First-principles data

Q: What does HSE06 give for WTaGe (10-10) [#189] (thickness t = 6.1 Å)?
A: The electronic density of states near the Fermi level (within about 0.2 eV) is 0.499 states/eV per atom.

Task: estimate the PBEsol result for a neutral H interstitial in Cd7HgSe7Te [Cm] (32-atom cell, from the pure elements).
Answer: formation energy 1.20 eV

Q: What does HSE06 give for a thin (010)-oriented layer of Zn<sub>5</sub>Ni<sub>2</sub>La (ca. 7 Å thick, in the ordered crystal's own setting)?
A: The computed band gap E<sub>g</sub> is 0.00 eV.

Task: estimate the HSE06 result for a 2D form of H<sub>3</sub>OBr.
Answer: computed largest energy gap near the Fermi level 6.348 eV and computed energy separation between the highest filled and lowest empty states 6.348 eV

Task: estimate the HSE06 result for a Pt atom occupying a Rh lattice site in half-Heusler RhScTe (1 out of 8) (remark: doubtful: it includes the strain energy of another functional's geometry).
Answer: energy of substitution 1.21 eV

Task: estimate the PBEsol result for Rb5CuSb2 [R-3m].
Answer: electron band mass 0.18 m0

Task: estimate the HSE06 result for LiRbSe [#129].
Answer: computed minimum direct band gap 3.518 eV

Task: estimate the TASK result for HfK<sub>2</sub>H<sub>6</sub> [#189].
Answer: directionally averaged hole effective mass (harmonic mean) 2.515 m0

Task: estimate the N12-SX result for ordered ZnSe<sub>0.5</sub>Te<sub>0.5</sub> (1 1 0) [#122] (thickness t = 6.2 Å).
Answer: EA 3.10 eV

As measured, Au (Fm-3m) has a volume of 16.96 Å³/atom (diffraction).
Task: estimate the PET-OMat-S (machine-learned potential) result for gold [#12].
Answer: volume per atom 18.0 Å^3/atom

Task: estimate the r2SCAN result for AgRuF<sub>6</sub> [#163].
Answer: arithmetic mean of the Voigt and Reuss shear moduli 6.59 GPa, aggregate Young's modulus Y (VRH) 17.46 GPa, C11 23.39 GPa and C12 10.88 GPa

Task: estimate the HSE06 result for a neutral N vacancy (site 3 of 5) in Ga6N5Sb [Pm] (24-atom cell, from the pure elements) (remark: doubtful: it includes the strain energy of another functional's geometry).
Answer: formation energy 0.52 eV

Q: What does HISS give for ordered In<sub>0.5</sub>Al<sub>0.5</sub>As<sub>0.5</sub>Sb<sub>0.5</sub> (11-20) [#160] (thickness t = 10.8 Å)?
A: The EA is 4.04 eV.

Task: estimate the optPBE-vdW result for a neutral Cu monovacancy (site 1 of 3) in Cu<sub>5</sub>S<sub>4</sub> [#121] (in the copper-rich limit, using a cell of 36 atoms) (remark: doubtful: it includes the strain energy of another functional's geometry).
Answer: formation energy -0.29 eV

Q: What does rev-vdW-DF2 give for a vanadium atom occupying a Cr lattice site in AlCr<sub>2</sub>B<sub>2</sub> MAB phase (dopant: V, 10%)?
A: The electronic density of states near the Fermi level (within about 0.4 eV) is 0.652 states/eV per atom.

Q: What does r2SCAN0 give for ordered CuIn<sub>0.75</sub>Al<sub>0.25</sub>O<sub>2</sub> [#164]?
A: The computed largest energy gap near the Fermi level is 2.814 eV and the computed energy separation between the highest filled and lowest empty states is 2.814 eV.

Q: What does r2SCAN-L give for neutral Al on the Ta site in Al<sub>6</sub>CuTa [#123] (32-atom supercell, elemental reference states) (remark: doubtful: it includes the strain energy of another functional's geometry)?
A: The formation energy is 0.75 eV.

Q: What does PBEsol give for Ni<sub>4</sub>Co<sub>7</sub>Fe [#8]?
A: The lattice constant a is 12.78 Å, the cell length b is 2.454 Å and the c lattice constant is 8.014 Å.

Q: What does SevenNet-l3i5 (machine-learned potential) give for ZrSc<sub>2</sub>O (10-10) [#194] (thickness t = 8.2 Å)?
A: The γ<sub>surf</sub> is 0.58 J m-2.

Q: What does r2SCAN give for the (010) surface of Ba2SnGe [Amm2] (5.2 Å film)?
A: The work function φ is 1.84 eV.

Q: What does HSE06 give for neutral Pd on the Ge site in PdY<sub>2</sub>Ge<sub>2</sub> [#127] (30-atom supercell, elemental reference states) (remark: doubtful: it includes the strain energy of another functional's geometry)?
A: The formation energy is 0.26 eV.

Task: estimate the r2SCAN result for a Co atom occupying a Ni lattice site (site 3 of 4) in Ni<sub>8</sub>Y<sub>3</sub>Ca [#8] (1 out of 24).
Answer: lattice constant a 8.698 Å, cell length b 5.055 Å, c lattice constant 8.738 Å, avg. dopant–NN distance (6 neighbors) 2.499 Å and lattice volume change on a per-atom basis 0.360 %

Q: What does HSEsol give for a neutral C-on-N antisite in Hf2Ta2C3N [Pmmm] (32-atom cell)?
A: The electronic density of states near the Fermi level (within about 0.4 eV) is 0.183 states/eV per atom.

Task: estimate the r2SCAN result for Ni<sub>3</sub>PtCr (0 1 0) [#12] (thickness t = 7.2 Å).
Answer: work function φ 4.93 eV